| Formula | Space group | System | Method | Remark | Result | lab value |
|---|---|---|---|---|---|---|
| orthorhombic LiNa₂O₉ | Imm2 | - | DFT-PBEsol | - | V/N 11.8 A^3/atom | - |
| monoclinic Ba₂FN₂ | C2/c | +2% biaxial strain parallel to (001) | rev-vdW-DF2 | - | DOS within ~0.2 eV of E_F 0.386 states/eV per atom | - |
| tetragonal FeSn₄ | I4/mmm | - | optPBE-vdW | - | V/N 24.0 A^3/atom | - |
| HP3-silicon disulfide | - | ε = +1% along [100], all other strain components zero | DFT-r2SCAN | - | average nearest-neighbor distance ⟨d_NN⟩ 2.137 Å; shortest Si–neighbor distance in the first coordination shell 2.136 Å; d_max from Si to its first coordination shell 2.139 Å | - |
| triclinic AlClS | P1̄ | - | rVV10 | - | V/N 23.8 A^3/atom | - |
| Mg2Cd2S3Se | Cm | - | DFT-r2SCAN | - | formation enthalpy -1.21 eV per atom | - |
| hexagonal silver aluminate | P6₃/mmc | - | PET-OMAD-S+D3(BJ) (machine-learned potential) | - | V/N 10.7 A^3/atom | volume 11.09 Å³/atom (diffraction) |
| SnMoS2Se2 | P-6m2 | - | r²SCAN+rVV10 | - | V/N 21.5 A^3/atom | - |
| Cd2Zn2S3Se | P3m1 | - | DFT-PBEsol | without LO-TO splitting | maximum zone-center phonon frequency (no LO-TO splitting) 331 cm^-1 | - |
| tetragonal AgPtZr | I4mm | - | DFT-r2SCAN | without LO-TO splitting | maximum zone-center phonon frequency (no LO-TO splitting) 207 cm^-1 | - |
| tetragonal Ba₂Lu₂O₅ | P4/mmm | +3% biaxial strain in (001), no Poisson relaxation | DFT-r2SCAN | - | average nearest-neighbor distance ⟨d_NN⟩ 2.345 Å; shortest Ba–neighbor distance in the first coordination shell 2.857 Å; d_max from Ba to its first coordination shell 3.242 Å | - |
| rhombohedral As₂In₄NP | R3m | - | SevenNet-0 (machine-learned potential) | - | formation enthalpy 0.00 eV per atom | - |
| Rb2CdF2Cl2 | I4/mmm | - | vdW-DF3-opt2 | without LO-TO splitting | maximum zone-center phonon frequency (no LO-TO splitting) 317 cm^-1 | - |
| tetragonal zinc aluminum selenide | P4̄2m | - | DFT-r2SCAN | without LO-TO splitting | maximum zone-center phonon frequency (no LO-TO splitting) 408 cm^-1 | - |
| monoclinic CdInLiSe₃ | Cm | - | DFT-PBEsol | - | formation enthalpy -0.74 eV per atom | - |
| tetragonal Li₃O₄Re | I4̄2m | under an applied pressure of 10 GPa | evGW0@r²SCAN | - | computed band gap 2.35 eV | - |
| Ti6N | P-31m | +1% biaxial strain in the (0001) plane | PET-OMat-S (machine-learned potential) | - | V/N 15.7 A^3/atom | - |
| orthorhombic Cu₂Mg₃NiY₆ | Cmmm | +1% biaxial strain parallel to (010) | DFT-HSE06 | - | DOS within ~0.4 eV of E_F 0.560 states/eV per atom | - |
| CrCo3 | Pm-3m | - | rSCAN | - | DOS within ~0.2 eV of E_F 1.392 states/eV per atom; Fermi-surface average of v_F 2.154 10⁵ m/s | - |
| orthorhombic Co₄Ge₃La₂Si | Amm2 | - | DFT-r2SCAN | - | V/N 16.8 A^3/atom | - |
| orthorhombic GaNOZn | Pmc2₁ | - | vdW-DF-cx | - | computed smallest direct gap 1.267 eV | - |
| orthorhombic AlBiIn₄P₄ | Imm2 | - | DFT-PBEsol | - | min. optical phonon freq. at Γ (imag. as negative) 18.76 cm^-1; average lattice thermal conductivity at 300 K 3.676 W/(m·K); mean phonon thermal conductivity κ_ph at 300 K, excluding phonon-isotope scattering 3.681 W/(m·K) | - |
| tetragonal HgMg₂Se₅Zn₂ | I4̄m2 | - | DFT-PBEsol | - | min. optical phonon freq. at Γ (imag. as negative) 28.02 cm^-1 | - |
| alpha-V2O5 | Pmmn | +1.5% biaxial strain in the (100) plane | DFT-PBEsol | - | V/N 13.0 A^3/atom | unstrained V2O5 (Pmmn): volume 12.91 Å³/atom (diffraction) |
| monoclinic CsI₅In₂K₂ | C2/m | - | DFT-HSE06 | doubtful: it includes the strain energy of another functional's geometry | E_mix (ref. Cs₃In₂I₅ and K₃In₂I₅, both C2/m) 3.426 meV per atom | - |
| orthorhombic Ge₂Pb₃Si | Imm2 | - | DFT-PBEsol | - | elastic-constant Debye temperature T_D 180.5 K | - |
| tetragonal F₂FeO₂Sr₂ | I4/mmm | - | DFT-HSE06 | - | V/N 14.9 A^3/atom | - |
| CaCu2SiSe4 | I-42m | - | DFT-HSE06 | - | min. optical phonon freq. at Γ (imag. as negative) 42.63 cm^-1 | - |
| orthorhombic Cu₂GaNi₂Zr | Imm2 | - | HSE12 | - | computed band gap 0.00 eV | - |
| cubic AlPd₂Sn₃ | Pn3̄m | - | vdW-DF-cx | doubtful: it includes the strain energy of another functional's geometry | E_mix (ref. PdAl₂ and PdSn₂, both Fm3̄m) 29.69 meV per atom | - |
| cubic AsRuTa | F4̄3m | - | evGW0@r²SCAN | - | computed smallest direct gap 1.535 eV | - |
| orthorhombic MoNb₃Ru₂ | Cmmm | +1.5% biaxial strain parallel to (001) | SOGGA | - | V/N 15.8 A^3/atom | - |